Task: estimate the r²SCAN result for MnFe2Co3 (space group P4/mmm).
Answer: atomic volume 11.5 Å³ per atom

As measured, Pb3SI3Br (P21/m) has a volume of 34.20 Å³/atom (293 K, diffraction).
Task: estimate the r2SCAN+rVV10 result for Pb3SI3Br (space group P21/m).
Answer: atomic volume 34.8 Å³ per atom

Q: What does r²SCAN give for Mg2Ir5B2P (space group P4/mbm)?
A: The atomic volume is 12.6 Å³ per atom.

Q: What does r²SCAN give for orthorhombic Zn$_5$Rb$_2$P$_4$ (space group Cmcm, no. 63)?
A: The atomic volume is 20.1 Å³ per atom.

Task: estimate the r2SCAN+rVV10 result for Cr2PaSe6 (space group C2/m).
Answer: atomic volume 24.2 Å³ per atom

Q: What does r²SCAN give for tetragonal Pd$_2$Mg$_2$Ca (space group P4/mbm, no. 127)?
A: The atomic volume is 19.1 Å³ per atom.

Q: What does r²SCAN give for tetragonal SnPt$_2$ (space group I4/mmm, no. 139)?
A: The atomic volume is 19.3 Å³ per atom.

Task: estimate the r²SCAN result for tetragonal Mo$_2$W$_4$NbTa (space group P-4m2, no. 115).
Answer: atomic volume 16.2 Å³ per atom

Q: What does r²SCAN give for hexagonal Sn$_6$V$_6$Hf (space group P6/mmm, no. 191)?
A: The atomic volume is 18.2 Å³ per atom.

Q: What does r²SCAN give for orthorhombic ScRaF$_5$ (space group Cmcm, no. 63)?
A: The atomic volume is 14.3 Å³ per atom.

Q: What does r²SCAN give for orthorhombic Pt$_5$SrSi$_3$ (space group Cmcm, no. 63)?
A: The atomic volume is 17.4 Å³ per atom.

Q: What does r²SCAN give for CoPd7 (space group I4/mmm)?
A: The atomic volume is 14.6 Å³ per atom.

Q: What does r2SCAN+rVV10 give for monoclinic Rb$_5$P$_4$ (space group C2/m, no. 12)?
A: The atomic volume is 31.3 Å³ per atom.

Q: What does r2SCAN+rVV10 give for rhombohedral Sn$_3$Ge$_2$Te$_6$ (space group R-3m, no. 166)?
A: The atomic volume is 30.0 Å³ per atom.

Q: What does r²SCAN give for monoclinic InRhY$_4$Ge$_4$ (space group C2/m, no. 12)?
A: The atomic volume is 21.5 Å³ per atom.

Task: estimate the r²SCAN result for trigonal Zn$_3$Ni$_8$Zr (space group P3m1, no. 156).
Answer: atomic volume 12.2 Å³ per atom

Q: What does r2SCAN+rVV10 give for NaPdBr5 (space group C2/c)?
A: The atomic volume is 27.4 Å³ per atom.

Task: estimate the r²SCAN result for Ti4GeC2Sb (space group P-6m2).
Answer: atomic volume 14.1 Å³ per atom

Task: estimate the r²SCAN result for rhombohedral CuPd$_3$Sr$_2$ (space group R-3m, no. 166).
Answer: atomic volume 19.8 Å³ per atom

Task: estimate the r²SCAN result for monoclinic Ru$_2$As$_3$ (space group C2/m, no. 12).
Answer: atomic volume 16.5 Å³ per atom

Q: What does r2SCAN+U give for monoclinic CoCaNa$_2$F$_6$ (space group P2$_1$/c, no. 14)?
A: The atomic volume is 12.9 Å³ per atom.

Q: What does r²SCAN give for CrPt9Ga2 (space group P4/mmm)?
A: The atomic volume is 14.9 Å³ per atom.

Q: What does r²SCAN give for Sc2Rh4ZnIn (space group P4/mmm)?
A: The atomic volume is 15.6 Å³ per atom.

Task: estimate the r²SCAN result for tetragonal Zn$_2$Cu$_4$MnMg (space group P4/mmm, no. 123).
Answer: atomic volume 13.2 Å³ per atom

Q: What does r²SCAN give for orthorhombic PaSr$_2$CsO$_5$ (space group Immm, no. 71)?
A: The atomic volume is 18.8 Å³ per atom.

Q: What does r²SCAN give for orthorhombic Ca$_3$Ba$_2$ (space group Cmce, no. 64)?
A: The atomic volume is 53.8 Å³ per atom.

Q: What does r²SCAN give for CsKTcO4 (space group P21/m)?
A: The atomic volume is 22.4 Å³ per atom.

Task: estimate the r²SCAN result for orthorhombic GaTiSi (space group Cmcm, no. 63).
Answer: atomic volume 14.9 Å³ per atom

Task: estimate the r²SCAN result for hexagonal Os$_2$Nd (space group P6$_3$/mmc, no. 194).
Answer: atomic volume 18.7 Å³ per atom

Q: What does r²SCAN give for Pd3InBi2 (space group Cmcm)?
A: The atomic volume is 21.7 Å³ per atom.

Task: estimate the r²SCAN result for orthorhombic ZnRhNd (space group Pnma, no. 62).
Answer: atomic volume 19.9 Å³ per atom

Experiment gives BaAgBi (P63/mmc) a volume of 32.17 Å³/atom (293 K, diffraction).
Task: estimate the r2SCAN+rVV10 result for BaAgBi (space group P63/mmc).
Answer: atomic volume 32.7 Å³ per atom